{"formula": "Ba4In2O", "sg": "P21/m, monoclinic", "case": "carbon-for-oxygen substitution, on 1 of 4 sublattice sites", "xc": "r2SCAN", "DOS near E_F (about ±0.4 eV) [states/eV per atom]": 0.739}
{"formula": "BaScP2O8", "sg": "P-3m1, trigonal", "case": "neutral interstitial barium, supercell of 36 atoms", "xc": "HSE06", "DOS near E_F (about ±0.4 eV) [states/eV per atom]": 0.443}
{"formula": "MgZrRh", "sg": "P4/nmm", "case": "In substituting for Mg, 1 in 18", "xc": "HSE06", "DOS near E_F (about ±0.4 eV) [states/eV per atom]": 0.432}
{"formula": "V4GeSe8", "sg": "F-43m, cubic", "xc": "PBEsol", "DOS near E_F (about ±0.4 eV) [states/eV per atom]": 0.528, "near-E_F spin polarization [%]": -11.42, "maximum spin magnetic moment on a single atom [μ_B]": 0.971}
{"formula": "Ta2Ru3Co3", "sg": "P-4m2", "xc": "HSE06", "DOS near E_F (about ±0.4 eV) [states/eV per atom]": 0.620}
{"formula": "LaAg2Al2", "sg": "I4/mmm, tetragonal", "case": "indium-for-silver substitution, 25% In doping", "xc": "r2SCAN", "DOS near E_F (about ±0.4 eV) [states/eV per atom]": 0.423}
{"formula": "TiMo2GaC2", "sg": "P63/mmc, hexagonal", "case": "lithium-for-gallium substitution, on 1 of 8 sublattice sites", "xc": "HISS", "DOS near E_F (about ±0.4 eV) [states/eV per atom]": 0.311}
{"formula": "WTlOBr4", "sg": "C2/m, monoclinic", "xc": "HSE06", "DOS near E_F (about ±0.4 eV) [states/eV per atom]": 0.397}
{"formula": "Hf3Zr3CoIn2", "sg": "P-62m, hexagonal", "xc": "mBEEF", "DOS near E_F (about ±0.4 eV) [states/eV per atom]": 1.002}
{"formula": "Hf6TiC4N3", "sg": "R3m, rhombohedral", "xc": "r2SCAN", "DOS near E_F (about ±0.4 eV) [states/eV per atom]": 0.215}
{"formula": "HfTaV2S8", "sg": "P2/m, monoclinic", "xc": "HLE17", "DOS near E_F (about ±0.4 eV) [states/eV per atom]": 0.484, "near-E_F spin polarization [%]": 86.77, "maximum spin magnetic moment on a single atom [μ_B]": 1.885}
{"formula": "Rh2CuAl3", "sg": "P2/m, monoclinic", "xc": "PBEsol", "remark": "doubtful: the cells may differ in a second way, such as a distortion that only some of them made, so their differences needn't come from the stated change", "DOS near E_F (about ±0.4 eV) [states/eV per atom]": 0.385}
{"formula": "Hf2Pd9Sn", "sg": "P4/mmm, tetragonal", "xc": "LDA", "DOS near E_F (about ±0.4 eV) [states/eV per atom]": 0.164}
{"formula": "Sn5Ge7", "sg": "P3, trigonal", "xc": "SCAN", "DOS near E_F (about ±0.4 eV) [states/eV per atom]": 0.102}
{"formula": "NbO", "sg": "Pm-3m", "case": "H substituting for O, 1 in 12", "xc": "EV93", "DOS near E_F (about ±0.4 eV) [states/eV per atom]": 0.376}
{"formula": "LiCaSi2", "sg": "Pnma, orthorhombic", "xc": "SG4", "DOS near E_F (about ±0.4 eV) [states/eV per atom]": 0.292}
{"formula": "cubic perovskite strontium ferrate(IV)", "sg": "Pm-3m, cubic", "case": "scandium-for-iron substitution, on 1 of 7 sublattice sites", "xc": "PBEsol", "DOS near E_F (about ±0.4 eV) [states/eV per atom]": 0.238, "near-E_F spin polarization [%]": -32.83, "total spin magnetic moment of the cell [μ_B]": 19.48, "maximum spin magnetic moment on a single atom [μ_B]": 2.510}
{"formula": "Rh4CuAl3", "sg": "Pmmm, orthorhombic", "case": "nickel-for-copper substitution, on 1 of 4 sublattice sites", "xc": "MGGAC", "DOS near E_F (about ±0.4 eV) [states/eV per atom]": 0.413}
{"formula": "Nb5AlSn2", "sg": "C2/c, monoclinic", "case": "zirconium-for-niobium substitution (15-fold site), on 1 of 20 sublattice sites", "xc": "v2-sregTM", "remark": "doubtful: the cells may differ in a second way, such as a distortion that only some of them made, so their differences needn't come from the stated change", "DOS near E_F (about ±0.4 eV) [states/eV per atom]": 0.630}
{"formula": "La2Ni4AgP3", "sg": "P-4m2, tetragonal", "case": "neutral lanthanum-on-nickel antisite (site 1 of 3), supercell of 30 atoms", "xc": "HSE06", "DOS near E_F (about ±0.4 eV) [states/eV per atom]": 0.289}
{"formula": "FeCo3Al4", "sg": "P4/mmm, tetragonal", "xc": "mBEEF", "DOS near E_F (about ±0.4 eV) [states/eV per atom]": 0.372, "near-E_F spin polarization [%]": -25.12, "maximum spin magnetic moment on a single atom [μ_B]": 0.383}
{"formula": "Mg6Si2N", "sg": "Fm-3m, cubic", "case": "cadmium-for-magnesium substitution, on 1 of 48 sublattice sites", "xc": "r2SCAN+rVV10", "DOS near E_F (about ±0.4 eV) [states/eV per atom]": 0.338}
{"formula": "CoPd3", "sg": "C2/m, monoclinic", "xc": "LDA", "DOS near E_F (about ±0.4 eV) [states/eV per atom]": 1.268, "near-E_F spin polarization [%]": -36.96, "maximum spin magnetic moment on a single atom [μ_B]": 1.970, "lab value": "CoPd3 (alloy, Fm-3m): ordered moment 2 μB (for Co, neutron diffuse scattering)"}
{"formula": "Fe5Ni7", "sg": "C2/m, monoclinic", "xc": "PBEsol", "DOS near E_F (about ±0.4 eV) [states/eV per atom]": 1.013, "near-E_F spin polarization [%]": -39.60, "Voigt–Reuss–Hill shear modulus [GPa]": 93.80, "aggregate Young's modulus Y (VRH) [GPa]": 245.6, "maximum spin magnetic moment on a single atom [μ_B]": 2.627, "Poisson's ratio (Hill)": 0.309}